Q: What does MACE-MPA-0 (machine-learned potential) give for SrHfCo2Ga10 [No. 47] (remark: without LO-TO splitting)?
A: The maximum zone-center phonon frequency (no LO-TO splitting) is 248 cm^-1.

Task: estimate the LDA result for MoSTe [No. 160] (at p = 2 GPa).
Answer: volume per atom 19.6 A^3/atom

Task: estimate the r2SCAN result for δ-molybdenum mononitride [No. 186].
Answer: density of electronic states g(E) within roughly 0.4 eV on either side of the Fermi level 0.376 states/eV per atom

In the lab, YSi2 (P6/mmm) shows a volume of 17.53 Å³/atom (diffraction).
Task: estimate the PBEsol result for AlB2-type yttrium disilicide.
Answer: volume per atom 18.6 A^3/atom

Q: What does rSCAN give for Ga2NP [P-6m2] (remark: doubtful)?
A: The density of electronic states g(E) within roughly 0.2 eV on either side of the Fermi level is 0.039 states/eV per atom.

Task: estimate the PBEsol result for SnTiO3 [No. 38] (at p = 5 GPa).
Answer: volume per atom 11.9 A^3/atom

In the lab, ZrB2 (P6/mmm) shows a formation enthalpy of -322.6 kJ/mol, or -1.115 eV/atom (single crystal, 298.15 K, recommended value).
Q: What does PBE give for AlB2-type zirconium diboride?
A: The heat of formation is -1.02 eV/atom.

Task: estimate the LDA result for NbW2Mo [Imm2].
Answer: density of electronic states g(E) within roughly 0.2 eV on either side of the Fermi level 0.432 states/eV per atom